First-principles data

formula; space group; case; functional; remark; result; experiment
tetragonal Pt3Sb; I4/mmm, no. 139; +0.75% shear strain between [100] and [001]; PBEsol; doubtful; DOS near E_F (about ±0.2 eV) 0.179 states/eV per atom; -
trigonal ordered AlSe0.5S0.5; P3m1, no. 156; at 4.5 GPa; PBE+D3(BJ); -; cell volume per atom 21 Å^3/atom; -
cubic ZrCoP; F-43m, no. 216; -; LDA; -; softest optical mode frequency at q = 0 (negative if unstable) 272.3 cm^-1; -
cubic tantalum; Im-3m, no. 229; -; revPBE; -; "DOS near E_F (about ±0.2 eV) 1.368 states/eV per atom; avg. Fermi velocity v_F 5.775 10⁵ m/s"; -
tetragonal NaAgSe; P4/nmm, no. 129; -0.75% biaxial strain in the (001) plane; PBE+D3(BJ); doubtful: the gap is so narrow that the bands may be crossed or inverted; computed E_g (direct) 0.115 eV; -
tetragonal Mn3Co3GaGe; P4mm, no. 99; -; PBE; doubtful: it includes the strain energy of another functional's geometry; E_f 0.0 eV atom⁻¹; -
ZrPdSe4; P2/m; -; HSE06; -; computed energy band gap 0.0 eV; -
hexagonal Ru2Co3Al5; P-6m2, no. 187; -; PBEsol; -; net magnetization 0.2 Bohr magnetons per atom; -
tetragonal nickel disilicide; I4/mmm, no. 139; -; PBE; -; E_f 0.0 eV atom⁻¹; NiSi2 (Fm-3m): formation enthalpy -94.5 kJ/mol (298 K)
Sn2PbSi; P-4m2; -; PET-MAD-S 1.6 (machine-learned potential); -; "Voigt–Reuss–Hill shear modulus 19.59 GPa; Hill Young's modulus E_H 51.23 GPa; C11 75.08 GPa; C12 26.26 GPa; C13 34.69 GPa; C33 58.98 GPa"; -
Al2NP; P3m1; +2.4% biaxial strain in the (10-10) plane; PET-MAD-S 1.6 (machine-learned potential); -; softest optical mode frequency at q = 0 (negative if unstable) 171.8 cm^-1; -
orthorhombic SrBi2; Cmcm, no. 63; -; BLYP; without LO-TO splitting; highest Γ-point phonon frequency 107 cm^-1; -
monoclinic Sn2Ge3SSe4; Cm, no. 8; -; r²SCAN; -; computed energy band gap 0.2 eV; -
rhombohedral Sc2InAl2N5; R-3m, no. 166; -; PBE; doubtful: it includes the strain energy of another functional's geometry; E_f -1.1 eV atom⁻¹; -
α-zirconium; -; +2% uniaxial strain along [11-20]; PBEsol; -; cell volume per atom 23 Å^3/atom; unstrained Zr (P63/mmc): volume 23.28 Å³/atom (diffraction)
rhombohedral cobalt aluminide; R-3m, no. 166; -2% biaxial strain in the (0001) plane; PBEsol; doubtful; spin polarization around the Fermi energy -5.80 %; -
Mn3Fe9Co4; Pmmm; -1.5% uniaxial strain along [001]; PBE; -; net magnetization 2.0 Bohr magnetons per atom; -
trigonal Fe3Co4Ni2Si3; P-3m1, no. 164; -; WC; -; net magnetization 1.1 Bohr magnetons per atom; -
hexagonal NbWS2Te2; P-6m2, no. 187; -; r2SCAN+rVV10; -; DOS near E_F (about ±0.2 eV) 0.774 states/eV per atom; -
calcite-type scandium borate; R-3c, no. 167; -; PBE; -; "unit-cell edge length a 4.801 Å; c-axis lattice parameter 15.47 Å; density 3.347 g cm⁻³; avg. NN distance r_NN 1.540 Å; shortest bond length from O to its first coordination sphere 1.388 Å; longest O bond length in the first coordination shell 1.388 Å"; a = 4.75, c = 15.27 Å (calcite type), density 3.47 g/cm³ (calcite, X-ray)
Ru3Ir2Co; P-3m1; +0.75% uniaxial strain along [0001]; r²SCAN; -; "DOS near E_F (about ±0.2 eV) 0.979 states/eV per atom; spin polarization around the Fermi energy -5.91 %; maximum atom-resolved spin moment 1.913 μB"; -
rhombohedral VMoSiN; R3m, no. 160; at 1.5 GPa; PBE; -; cell volume per atom 12 Å^3/atom; -
trigonal Ga3NAs2; P3m1, no. 156; +0.5% uniaxial strain along [0001]; PBE; -; "unit-cell edge length a 3.803 Å; c-axis lattice parameter 9.428 Å; density 5.244 g cm⁻³; avg. NN distance r_NN 2.234 Å; shortest bond length from N to its first coordination sphere 1.964 Å; longest N bond length in the first coordination shell 1.964 Å"; -
Ge4SSe2Te; Pm; +1% biaxial strain in the (001) plane; rev-vdW-DF2; -; "longest S bond length in the first coordination shell 2.534 Å; ε_zz (z normal to the (001) plane) -0.419 %"; -